Computed values

FeV2S4 (#12) was studied in r²SCAN, where its density equals 4.359 g/cm³, its mean distance to the nearest neighbour equals 2.364 Å, its lattice constant a equals 12.75 Å, its lattice constant b equals 3.252 Å, its lattice constant c equals 5.828 Å and its β of the conventional cell equals 115.6 °. As measured, it has b = 3.276 Å (1.9 K, high-resolution powder neutron diffraction, on the paper's own axes).

Al4PtNiRu2 (#65) was studied in r²SCAN, where its density equals 8.962 g/cm³, its mean distance to the nearest neighbour equals 2.545 Å, its mean distance from Pt to its 8 nearest neighbours equals 2.589 Å and its mean distance from Ni to its 8 nearest neighbours equals 2.552 Å.

Nb2CoPtGe2 (Pmc21) was studied in r²SCAN, where its density equals 10.84 g/cm³, its mean distance to the nearest neighbour equals 2.473 Å, its lattice constant a equals 3.794 Å, its lattice constant b equals 7.340 Å, its lattice constant c equals 6.438 Å and its mean distance from Co to its 12 nearest neighbours equals 2.742 Å.

Within r²SCAN, ZrHfBe4 (#12) is found to have a density of 6.340 g/cm³, a mean distance to the nearest neighbour of 2.359 Å, a mean distance from Hf to its 12 nearest neighbours of 2.709 Å and a mean distance from Zr to its 12 nearest neighbours of 2.723 Å.

Within r²SCAN, AgCu3Ba2O4 (#12) is found to have a density of 6.218 g/cm³, a mean distance to the nearest neighbour of 2.003 Å, a lattice constant a of 11.59 Å, a lattice constant b of 5.676 Å, a lattice constant c of 5.860 Å and a β of the conventional cell of 118.0 °.

Pd3NiTiSc3 (#15) was studied in PBEsol, where its density equals 7.080 g/cm³, its mean distance to the nearest neighbour equals 2.697 Å, its lattice constant a equals 6.483 Å, its lattice constant b equals 12.76 Å, its lattice constant c equals 6.362 Å and its β of the conventional cell equals 90.74 °.

Ni2Co20FeMn (#38) was studied in PBEsol (remark: doubtful), where its density equals 9.381 g/cm³, its mean distance to the nearest neighbour equals 2.427 Å, its lattice constant a equals 11.89 Å, its lattice constant b equals 4.915 Å, its lattice constant c equals 8.520 Å and its mean distance from Fe to its 12 nearest neighbours equals 2.452 Å.

Within PBEsol, ZrMoWO8 (Cm) is found to have a density of 4.528 g/cm³, a lattice constant a of 9.715 Å, a lattice constant b of 6.018 Å, a β of the conventional cell of 99.25 ° and a mean distance from Mo to its 4 nearest neighbours of 1.779 Å.

Li12BiSb3 (Imm2) was studied in PBEsol, where its density equals 3.487 g/cm³, its mean distance to the nearest neighbour equals 2.692 Å, its lattice constant a equals 4.667 Å, its lattice constant b equals 16.60 Å, its lattice constant c equals 8.083 Å and its mean distance from Bi to its 11 nearest neighbours equals 2.907 Å.

Al2Ni3Ru2Si3 (#38) was studied in r²SCAN, where its density equals 7.281 g/cm³, its mean distance to the nearest neighbour equals 2.448 Å, its lattice constant a equals 2.920 Å, its lattice constant b equals 4.017 Å, its lattice constant c equals 20.08 Å and its mean distance from Al to its 14 nearest neighbours equals 2.652 Å.

Within r²SCAN, V2FeBaAg2O8 (#164) is found to have a density of 5.573 g/cm³, a mean distance to the nearest neighbour of 1.902 Å, a lattice constant a of 5.614 Å, a lattice constant c of 6.973 Å and a mean distance from Ag to its nearest neighbour of 2.305 Å.

W4V8Zr4C5N3 (#42) was studied in r²SCAN, where its density equals 9.151 g/cm³, its mean distance to the nearest neighbour equals 2.081 Å, its lattice constant a equals 8.841 Å, its lattice constant b equals 8.939 Å, its lattice constant c equals 14.79 Å and its mean distance from N to its 6 nearest neighbours equals 2.234 Å.